Task: estimate the MACE-MPA-0 (machine-learned potential) result for GdTi₂Mn₃ (No. 123) (remark: not the ground state).
Answer: K_0 71 GPa

Task: estimate the r2SCAN meta-GGA result for Na₂LiTaS₄ (No. 111) (uniaxial [100] strain of +2%, laterally clamped).
Answer: elastic strain energy 1.105 meV/atom and uniaxial stress (tension positive) 0.480 GPa

Q: What does r2SCAN meta-GGA give for Heusler MnCo₂Sn (under biaxial strain of +1.5% in the (001) plane)?
A: The N(E) within ~0.2 eV of E_F is 0.475 states/eV per atom, the Fermi velocity averaged over the Fermi surface is 4.579 10⁵ m/s, the spin polarization around the Fermi energy is 8.19 %, the highest spin magnetic moment among all atomic sites is 3.494 μ_B, the elastic strain energy is 4.258 meV/atom and the mean in-plane stress σ_∥ (positive = tensile) is 3.446 GPa.
In experiments on unstrained MnCo2Sn (L2_1, Fm-3m), the ordered moment is 4 μB (for Mn).

Q: What does rSCAN give for Ag₃In (No. 187)?
A: The average volume per atom is 19 A^3/atom.
Measurements on Ag3In (Pm-3m) find a volume of 17.79 Å³/atom (diffraction).

Task: estimate the HSE06 hybrid DFT result for Sc₂InYN₄ (No. 10).
Answer: formation energy -1.4 eV atom⁻¹

Q: What does DFT (PBEsol) give for NaCaBN₂ (No. 119)?
A: The ε(0) is 6.

Task: estimate the Stillinger-Weber (force field) result for Zn5S3Te2 (C2) (+3% uniaxial strain along [010]).
Answer: average volume per atom 24 A^3/atom

Q: What does DFT (PBEsol) give for Al3InSi2S2 (C2)?
A: The ε(0) is 14.